Calculated properties

At the r²SCAN+rVV10 level, Rb₂Zn₃Ga₃As₆ (R32) shows a formation energy of -0.44 eV per atom.

According to r²SCAN, SrCa₂Ag₂ (Cmmm) has a magnetic moment of 0.00 μB per atom.

At the r²SCAN level, YPt₂Si₂ (P4/nmm) shows a formation energy of -1.17 eV per atom.

According to G0W0@r²SCAN, K₂ZrSiO₅ (Pnma) has a calculated excess of the least direct gap over the band gap by G0W0, before the exciton of 0.00 eV.

According to r²SCAN+rVV10, TlAsO₃ (P4̄2₁c) (spin polarisation off) has a formation energy of -1.25 eV per atom.

According to r²SCAN, PbFCl-type GdOCl has a calculated least direct gap of 4.44 eV.

According to r²SCAN+rVV10, HgIBr (P2₁) has a calculated band gap of 2.26 eV. Experimentally, HgIBr (alloy, Cmc21) has a band gap of 2.7 eV (approximate absorption edge from UV-vis diffuse reflectance).

At the r²SCAN+rVV10 level, RbWMo₂S₃ (Pm) shows a shear modulus of 24 GPa and a Young's modulus of 60 GPa.

According to DD-r²SCANH with spin-orbit coupling, inverse spinel CdIn₂O₄ (Imma) has a calculated band gap of 2.36 eV.

According to AFQMC on cohesion (with the RPA's size correction), NaSbBr₆ (R3̄) has a cohesive energy by AFQMC of 2.31 eV per atom and a share of the cohesive energy that comes from correlation of 53 %.

At the r²SCAN+U level, FeCr₂Cl₆ (Pnnm) shows a spin polarisation of a current along its best direction of 0.0 %, a largest altermagnetic splitting of 0.00 eV, a mean altermagnetic splitting of 0.000 eV and a lead of the best altermagnetic order over the best other of -7.0 meV per magnetic atom.

At the r²SCAN level, LiSi₂N₃ (Cmc2₁) shows a formation energy of -1.32 eV per atom.